Hf3O32Si8Zr5 (P2) | r2SCAN | V/N 10.9 Å³/atom
CPZr3 (Cmcm) | r2SCAN | V/N 16.7 Å³/atom
RbBF4 (I41/amd) | r2SCAN | V/N 14.8 Å³/atom; vs experimental value: RbBF4 (Pnma): volume = 15.61 Å³/atom (diffraction)
SrEuRh4As4 (P4/mmm) | r2SCAN | V/N 19.5 Å³/atom